Ga3P2As (space group P3m1)
functional: DFT (PBEsol)
calculated minimum direct band gap: 1.180 eV

3C-SiC (space group F-43m), +2% uniaxial strain along [110]
functional: hybrid DFT (HSE06)
calculated minimum direct band gap: 5.566 eV
lab value: unstrained SiC (3C, F-43m): smallest direct gap = 6.0 eV (298 K)

rock-salt PbSe (space group Fm-3m)
functional: DFT (PBEsol)
calculated minimum direct band gap: 0.173 eV
lab value: smallest direct gap = 0.29 eV (rocksalt, 300 K)

PdTiGe (space group F-43m, #216)
functional: r2SCAN+rVV10
calculated minimum direct band gap: 1.614 eV

ordered Sc0.5In0.5N (space group P-4m2, #115), +1% (001) biaxial strain
functional: DFT (PBE)
calculated minimum direct band gap: 1.994 eV

half-Heusler NiScSb
functional: hybrid DFT (HSE06)
calculated minimum direct band gap: 1.661 eV

cubic BAs, under uniaxial strain of -0.75% in the [110] direction
functional: GFN1-xTB (tight binding)
calculated minimum direct band gap: 3.387 eV
lab value: unstrained BAs (zinc blende, F-43m): smallest direct gap = 4.12 eV (300 K, spectroscopic ellipsometry)

B1 CaS, 2 GPa
functional: HSE06@PBE
calculated minimum direct band gap: 4.348 eV
lab value: CaS (NaCl type, Fm-3m) at ambient pressure: smallest direct gap = 5.34 eV (single crystal, 2 K, direct gap at X point)